Computed values

Within r2SCAN+U, O₆PaRaU in P4/nmm (remark: the magnetic order is undecided) is found to have a net spin moment of 0.1 μ_B/atom.
O₅Sc₂Tc in P4₂/m was studied in r2SCAN, where its net spin moment equals 0.0 μ_B/atom.
AcO₆Ra₂Ta in I4/m was studied in r2SCANh, where its net spin moment equals 0.0 μ_B/atom.
Within r2SCAN, cubic perovskite barium metasilicate is found to have a net spin moment of 0.0 μ_B/atom.
Within r2SCAN+rVV10, NiPTi in Pnma is found to have a net spin moment of 0.0 μ_B/atom.
Within r2SCAN+rVV10, Al₃FO₄ in P1̄ is found to have a net spin moment of 0.0 μ_B/atom.
Experimentally, Ba3CoNb2O9 (P-3m1) has a saturation moment per atom of 0.14 μB (powder, in a saturating field, 0.64 K, high-field VSM). Within r2SCAN, barium cobalt niobate in P3̄m1 is found to have a net spin moment of 0.0 μ_B/atom.
Within r2SCAN, O₇U₄ in P4̄3m is found to have a net spin moment of 0.9 μ_B/atom.
Cs4Pt2O in C2/m was studied in r2SCAN+rVV10, where its net spin moment equals 0.0 μ_B/atom.
Rh2As in P4/nmm was studied in r2SCAN, where its net spin moment equals 0.0 μ_B/atom.
Within r2SCAN, LiTe₂Y in P3m1 is found to have a net spin moment of 0.0 μ_B/atom.
BrIMg in I4₁22 was studied in r2SCAN, where its net spin moment equals 0.0 μ_B/atom.
Within r2SCAN+rVV10, FO₂Tl₂ in C2/m is found to have a net spin moment of 0.0 μ_B/atom.
Within r2SCAN, Cu₂K₂NiO₄ in C2/m is found to have a net spin moment of 0.0 μ_B/atom.
Na₂S₄SnZn in I4̄2m was studied in r2SCAN, where its net spin moment equals 0.0 μ_B/atom.
Within r2SCAN, AsGaTi₄ in I422 is found to have a net spin moment of 0.0 μ_B/atom.
Within r2SCAN, YFeCo4 in P6/mmm is found to have a net spin moment of 1.5 μ_B/atom.
Li2Co3F12 in P1 was studied in r2SCAN+U (remark: the magnetic order is undecided), where its net spin moment equals 0.1 μ_B/atom.
Within HSEsol, KCdP in Pnma is found to have a net spin moment of 0.0 μ_B/atom.
Within r2SCAN+rVV10, FO₂Os in P2₁2₁2₁ is found to have a net spin moment of 0.0 μ_B/atom.
TiO(OH) in Pmn21 was studied in r2SCAN+U, where its net spin moment equals 0.0 μ_B/atom.
Within PBE, Au₃Mg in I4/mmm is found to have a net spin moment of 0.0 μ_B/atom.
Mo₄O₆Sn in P4/mbm was studied in r2SCAN, where its net spin moment equals 0.0 μ_B/atom.
Li₅Mn₄O₁₀ in C2 was studied in r2SCAN+U, where its net spin moment equals 0.0 μ_B/atom.